DFT results

Formula	Space group	Case	observed	Theory	Result
LiSn	P2/m	-	a = 5.17, b = 3.18, c = 7.74 Å (X-ray diffraction, on the paper's own axes)	PBE	unit-cell parameter a 5.141 Å; lattice constant b 3.240 Å; unit-cell parameter c 7.775 Å; volumetric mass density 5.015 g/cc; mean nearest-neighbour distance 2.996 Å; angle β between the conventional lattice vectors a and c 105.5 deg
α-Sr2VO4	I4/mmm	Bi substituting for V, 1 in 5	-	r2SCAN	unit-cell parameter a 3.914 Å; unit-cell parameter c 12.74 Å; doped-site bond distance d_avg, averaged over the 6 nearest neighbours 2.225 Å; lattice volume change on a per-atom basis 6.691 %
BFe₂	I4/mcm	-	a = 5.109, c = 4.248 Å (CuAl2 type), density = 7.3 g/cm³ (298 K)	LDA	unit-cell parameter a 4.944 Å; unit-cell parameter c 4.043 Å; volumetric mass density 8.235 g/cc; mean nearest-neighbour distance 2.081 Å; smallest interatomic separation 2.021 Å
N₆TiZr₅	P-6m2	substitutional niobium on the zirconium site (NbZr) (site 2 of 3), 20% Nb-doped	-	r2SCAN	unit-cell parameter a 3.109 Å; unit-cell parameter c 16.35 Å; doped-site bond distance d_avg, averaged over the 6 nearest neighbours 2.228 Å; lattice volume change on a per-atom basis -2.272 %
As₂BeSi	R3m	-	-	PBEsol	unit-cell parameter a 3.772 Å; unit-cell parameter c 18.38 Å; volumetric mass density 4.113 g/cc; mean nearest-neighbour distance 2.266 Å; mean bond length at the As site for 4-fold coordination 2.318 Å
AlInN₂	Pmn2₁	-	-	PBEsol	unit-cell parameter a 3.296 Å; lattice constant b 5.844 Å; unit-cell parameter c 5.289 Å; volumetric mass density 5.536 g/cc; mean nearest-neighbour distance 1.948 Å; smallest interatomic separation 1.870 Å
O₄SiSn	Pc	-	-	PBEsol	unit-cell parameter a 5.231 Å; lattice constant b 5.326 Å; unit-cell parameter c 9.097 Å; volumetric mass density 3.375 g/cc; mean nearest-neighbour distance 1.686 Å; angle β between the conventional lattice vectors a and c 125.1 deg
HgTe₄Zn₃	Amm2	substitutional antimony on the tellurium site (SbTe) (next to 2 Hg and 2 Zn), 12.5% Sb-doped	-	PBEsol	unit-cell parameter a 4.319 Å; lattice constant b 8.770 Å; unit-cell parameter c 12.39 Å; doped-site bond distance d_avg, averaged over the 4 nearest neighbours 2.633 Å; lattice volume change on a per-atom basis -0.659 %